Zr<sub>8</sub>Ni (space group No. 139) by MACE-MPA-0 (machine-learned potential) -> lowest optical phonon frequency at Γ (imaginary shown as negative) -33.70 cm⁻¹
KWOsO<sub>6</sub> (space group No. 149) by r²SCAN -> calculated density 6.046 g/cm^3, avg. NN distance r<sub>NN</sub> 2.028 Å, lattice parameter a 5.242 Å, unit cell dimension c 5.877 Å
C<sub>7</sub>H<sub>8</sub>S (space group No. 4), under biaxial strain of +2.4% in the (010) plane by rVV10 -> hole conductivity effective mass (directional harmonic mean) 6.391 m_0, ΔE vs. the undeformed cell 0.295 meV atom⁻¹, average in-plane stress (tensile positive) 0.185 GPa
Ni<sub>4</sub>AgPdSn<sub>8</sub> (space group No. 12) by TASK -> mean density of states in a window of roughly ±0.4 eV centred on E<sub>F</sub> 0.320 states/eV per atom
Y<sub>3</sub>CuAg<sub>2</sub>Al<sub>3</sub> (space group No. 189) by r²SCAN -> E<sub>form</sub> -0.5 eV per atom
α-PbO2-type titanium(IV) oxide by r²SCAN -> modulus of rigidity (Hill average) 97.18 GPa, polycrystalline Young's modulus (Hill) 255.6 GPa, Hill-averaged Poisson ratio 0.315, polycrystalline P-wave velocity 9.145 km/s, polycrystalline shear wave velocity 4.750 km/s [expt.: TiO2 (phase not stated): Young's modulus = 282 GPa (ceramic, 298 K, extrapolated to zero porosity), Poisson's ratio = 0.27; TiO2 (rutile, P42/mnm): shear modulus = 108.1 GPa (isotropic polycrystalline average), longitudinal speed of sound = 9.21 km/s, transverse speed of sound = 5.04 km/s]
Hf4CdC2As (space group P-6m2) by MACE-MPA-0 (machine-learned potential) -> lowest optical phonon frequency at Γ (imaginary shown as negative) 49.61 cm⁻¹
B2 iron monosilicide, +1.5% (111) biaxial strain, out-of-plane dimension fixed by LDA -> theoretical bandgap 0.0 eV [expt.: unstrained FeSi (cubic, P213): band gap = 0.06 eV (single crystal, electrical resistivity)]